DFT results

formula & space group & case & functional & remark & result & expt. \\
\hline
palladium (Pd) & Fm$\bar{3}$m, cubic & (111) in-plane biaxial strain of +0.75% & HSE06 hybrid DFT & - & average DOS within approximately ±0.2 eV of the Fermi level 1.500 states/eV per atom; mean Fermi speed 3.749 10⁵ m/s & - \\
AlPt & C2/m, monoclinic & - & HSE06 hybrid DFT & doubtful: it includes the strain energy of another functional's geometry & ΔE relative to P213 75.85 meV/atom & - \\
MoSSe & Cm, monoclinic & (100) in-plane biaxial strain of +0.75% & CHGNet 0.3.0+D3(BJ) (machine-learned potential) & - & min. optical phonon freq. at Γ (imag. as negative) 105.7 1/cm & - \\
Rh$_3$V & Pm$\bar{3}$m, cubic & +1.5% [111] uniaxial strain & HSE12 & - & min. optical phonon freq. at Γ (imag. as negative) 94.86 1/cm & - \\
ordered Zr$_{0.5}$Ti$_{0.5}$Ge & P2/m, monoclinic & - & r2SCAN meta-GGA & - & average DOS within approximately ±0.2 eV of the Fermi level 0.379 states/eV per atom; mean Fermi speed 3.910 10⁵ m/s; Drude plasma energy ħω_p averaged over directions 3.855 eV; direction-averaged resistivity scaling figure of merit (ρ$_{0λ}$) 18.36 10⁻¹⁶ Ω m² & - \\
AlNaAsH & P6$_3$mc, hexagonal & -1% [11$\bar{2}$0] uniaxial strain & HSE06 hybrid DFT & - & calculated smallest direct gap 3.415 eV & - \\
VNbTaN$_3$ & P3, trigonal & - & SCAN+rVV10 & - & average DOS within approximately ±0.4 eV of the Fermi level 0.262 states/eV per atom & - \\
YMg$_2$Si$_2$ & P4/mmm, tetragonal & (001) in-plane biaxial strain of +1.6% & mBEEF & - & average DOS within approximately ±0.2 eV of the Fermi level 0.289 states/eV per atom; strain energy 5.209 meV/atom; average in-plane stress (tensile positive) 2.667 GPa & - \\
Pb9Te2Se & C2/m & - & r2SCAN+SOC & - & calculated VBM–CBM gap 0.00 eV & - \\
ordered Cs$_{0.5}$Rb$_{0.5}$CdSb & P4mm, tetragonal & - & DFT (PBEsol) & - & K$_0$ 20 GPa & - \\
VNbCN & P$\bar{6}$m2, hexagonal & - & WC & - & average DOS within approximately ±0.2 eV of the Fermi level 0.591 states/eV per atom; spin polarization near E$_F$ 19.71 %; largest single-site spin moment (m$_{max}$) 0.438 μB & - \\
cubic magnesium hexafluorozirconate & - & - & DFT-LDA & doubtful: it includes the strain energy of another functional's geometry & formation energy per atom -3.91 eV per atom & - \\
ordered YPd$_2$Al$_{0.5}$Ga$_{1.5}$ & Amm2, orthorhombic & - & DFT (PBEsol) & - & K$_0$ 112 GPa & - \\
Ag$_3$CuNa$_2$Cl$_6$ & C2, monoclinic & (100) in-plane biaxial strain of -3.6% & DFT (PBEsol) & - & strain energy 4.630 meV/atom; average in-plane stress (tensile positive) -0.688 GPa & - \\
NbTe2 & P63/mmc & - & r2SCAN+D3(BJ) & - & volume 26.5 Å3/atom & NbTe2 (C2/m): volume 26.20 Å³/atom (diffraction) \\
Ti2Pt2AlSb & I-42d & - & DFT (PBEsol) & doubtful & static ε$_r$ 25.6 & - \\
Y$_3$H$_3$I$_2$ClBr$_3$ & Cm, monoclinic & lattice parameters set to Ac$_3$H$_3$I$_2$ClBr$_3$ values & PET-OMat-S+D3(BJ) (machine-learned potential) & without LO-TO splitting & highest-frequency Γ mode without LO–TO splitting 1016 1/cm & - \\
SnAg$_2$Ca & P4/mmm, tetragonal & - & PET-OMat-S (machine-learned potential) & - & C$_{44}$ 24.69 GPa; isotropic Poisson ratio (VRH) 0.302; polycrystalline P-wave velocity 3.494 km s⁻¹; speed of sound (shear waves, polycrystal) 1.862 km s⁻¹; Debye temperature (elastic) 218.3 K & - \\
GaRuMg & Cmcm, orthorhombic & - & HSEsol & without LO-TO splitting & highest-frequency Γ mode without LO–TO splitting 357 1/cm & - \\
α-rubidium azide & - & - & r2SCAN+D3(BJ) & - & direction-averaged optical dielectric constant 2.493; static refractive index n(0) averaged over directions 1.579; extraordinary minus ordinary refractive index -0.200 & - \\
RuZrK$_2$O$_6$ & Fm$\bar{3}$m, cubic & - & DFT (PBEsol) & - & isotropic Poisson ratio (VRH) 0.255; polycrystalline P-wave velocity 7.944 km s⁻¹; speed of sound (shear waves, polycrystal) 4.559 km s⁻¹; Debye temperature (elastic) 647.2 K & - \\
ordered Hg$_{0.125}$Zn$_{0.875}$S$_{0.75}$Te$_{0.25}$ & P3m1, trigonal & - & PET-OMat-S+D3(BJ) (machine-learned potential) & - & G$_{VRH}$ 25.14 GPa; VRH-averaged elastic modulus E 66.45 GPa; C$_{11}$ 94.83 GPa; C$_{12}$ 45.91 GPa; C$_{13}$ 39.49 GPa; C$_{33}$ 120.2 GPa & - \\
B$_2$AsSb & R3m, rhombohedral & - & r2SCAN meta-GGA & - & K$_0$ 119 GPa & - \\
zinc-blende AlAs & F-43m & +1.5% biaxial strain in the (110) plane & DFT-LDA & - & calculated VBM–CBM gap 1.21 eV & unstrained AlAs (zincblende, F-43m): band gap 2.15 eV (300 K, indirect) \\
GaHg$_2$CuSe$_3$S & P1, triclinic & - & PET-OMAD-S (machine-learned potential) & - & G$_{VRH}$ 19.47 GPa; VRH-averaged elastic modulus E 52.68 GPa; maximum phonon frequency at Γ (simulation cell) 317.1 1/cm; ΔE$_{mix}$ vs. I$\bar{4}$ CuHg$_2$GaSe$_4$ and I$\bar{4}$ CuHg$_2$GaS$_4$ 1.960 meV/atom; isotropic Poisson ratio (VRH) 0.353; polycrystalline P-wave velocity 3.504 km s⁻¹ & - \\
HgZnS2 & I-42d & - & DFT (PBEsol) & - & direction-averaged hole mass m$_h$ (harmonic mean) 0.210 m₀; G$_{VRH}$ 24.06 GPa; VRH-averaged elastic modulus E 64.70 GPa; C$_{11}$ 89.10 GPa; C$_{12}$ 60.67 GPa; C$_{13}$ 59.55 GPa & - \\
beta-copper iodide & P$\bar{3}$m1, trigonal & - & HSE06+D3 & - & volume 28.1 Å3/atom & CuI (F-43m): volume 27.74 Å³/atom (diffraction) \\
MgCa$_4$Ba & P4/mmm, tetragonal & - & mBEEF & - & volume 43.5 Å3/atom & - \\
Hf2ZrVN4 & P4mm & - & DFT (PBEsol) & not the ground state & crystal density 10.51 g/cm³; avg. NN distance r$_{NN}$ 2.154 Å; a-axis length 3.144 Å; c 8.872 Å; mean distance between the vanadium site and the 6 closest atoms 2.206 Å & - \\
TiNbGe & Pmmn & - & optB88-vdW & - & calculated VBM–CBM gap 0.00 eV & - \\
Ga3AlP4 & P-43m & - & r2SCAN meta-GGA & - & volume 20.3 Å3/atom & - \\
RuBaSb & P4/nmm, tetragonal & - & r2SCAN meta-GGA & - & crystal density 6.970 g/cm³; avg. NN distance r$_{NN}$ 2.907 Å; a-axis length 4.561 Å; c 8.249 Å; mean distance between the antimony site and the 4 closest atoms 2.644 Å & - \\